{"compound": "MoTi3CN3", "space_group": "R3m", "method": "PBEsol", "K_0 [GPa]": 306}
{"compound": "CuRuMo2", "space_group": "Cmmm", "method": "PBEsol", "K_0 [GPa]": 268}
{"compound": "SrN3Cl", "space_group": "P21/m", "method": "N12", "K_0 [GPa]": 42}
{"compound": "AlBa2Te4", "space_group": "P21/m", "method": "PBEsol", "K_0 [GPa]": 28}
{"compound": "ordered InP0.375As0.5Sb0.125", "space_group": "Pm", "method": "PBEsol", "K_0 [GPa]": 57}
{"compound": "MgBe2ZnSe2S2", "space_group": "P2", "method": "PET-OMat-S (machine-learned potential)", "K_0 [GPa]": 66}
{"compound": "Hg2Cd4Se4TeS", "space_group": "Cm", "method": "Stillinger-Weber (force field)", "K_0 [GPa]": 52}
{"compound": "PbK2I4", "space_group": "C2/m", "method": "MACE-MPA-0 (machine-learned potential)", "K_0 [GPa]": 12}
{"compound": "L21 SnCuRh2", "method": "PET-OMAD-S (machine-learned potential)", "K_0 [GPa]": 187}
{"compound": "Na2HgGeSe4", "space_group": "I-42m", "method": "PET-OMAD-S (machine-learned potential)", "K_0 [GPa]": 28}
{"compound": "TiSrN2", "space_group": "R-3m", "method": "PBEsol", "K_0 [GPa]": 173}
{"compound": "Mo2WTiSi8", "space_group": "P4/mmm", "method": "HSE06", "K_0 [GPa]": 209}
{"compound": "GaIn5P6", "space_group": "P3m1", "method": "GFN1-xTB (tight binding)", "K_0 [GPa]": 69}
{"compound": "In2BaTe3Se", "space_group": "C2", "method": "MACE-MPA-0 (machine-learned potential)", "K_0 [GPa]": 20}
{"compound": "ordered In1.5Ga0.5NAs", "space_group": "Cmm2", "method": "r2SCAN", "K_0 [GPa]": 91}
{"compound": "GaAl2SbAs2", "space_group": "Imm2", "method": "PET-OMAD-S (machine-learned potential)", "K_0 [GPa]": 60}
{"compound": "ordered Cd0.875Hg0.125S", "space_group": "P3m1", "method": "PET-MAD-S 1.6 (machine-learned potential)", "K_0 [GPa]": 60}
{"compound": "ordered GaAs0.5Sb0.5", "space_group": "R-3m", "method": "r2SCAN", "K_0 [GPa]": 70}
{"compound": "SnSrN", "space_group": "P4/nmm", "method": "PBEsol", "K_0 [GPa]": 68}
{"compound": "NbZrCSi", "space_group": "P-3m1", "method": "PBEsol", "K_0 [GPa]": 188}
{"compound": "Zn5NiO6", "space_group": "C2/m", "method": "PET-OMat-S (machine-learned potential)", "K_0 [GPa]": 165}
{"compound": "Ti2LaSi4", "space_group": "I4/mmm", "method": "PBEsol", "K_0 [GPa]": 120}
{"compound": "ZnAg2SiS4", "space_group": "Pmn21", "method": "SevenNet-l3i5 (machine-learned potential)", "K_0 [GPa]": 59}
{"compound": "ordered MgSn0.5Ge0.5AsP", "space_group": "C2", "method": "PBEsol", "K_0 [GPa]": 59}
{"compound": "Ti3N4", "space_group": "C2/m", "method": "PET-OMAD-S (machine-learned potential)", "K_0 [GPa]": 212, "measured": "Ti3N4 (I-43d): bulk modulus 290 GPa (X-ray P-V equation of state in a diamond anvil cell)"}
{"compound": "Al6RhBa", "space_group": "P4/mmm", "method": "PBEsol", "K_0 [GPa]": 78}
{"compound": "BiCd4Na2K2As3", "space_group": "I4mm", "method": "PBEsol", "K_0 [GPa]": 27}
{"compound": "IrRuTi4Si4", "space_group": "C2/m", "method": "PBEsol", "K_0 [GPa]": 188}
{"compound": "Pb2BeMgAs4", "space_group": "I-4", "method": "PBEsol", "K_0 [GPa]": 52}
{"compound": "CrCo4", "space_group": "I4/m", "method": "PBEsol", "remark": "doubtful", "K_0 [GPa]": 225}
{"compound": "Bi4Mg5Ca", "space_group": "P-3m1", "method": "PBEsol", "K_0 [GPa]": 39}
{"compound": "aluminum arsenate", "space_group": "I-4", "method": "PBEsol", "K_0 [GPa]": 22, "measured": "AlAsO4 (low-quartz type, P3121): bulk modulus 36 GPa (single crystal, single-crystal X-ray diffraction in diamond-anvil cell)"}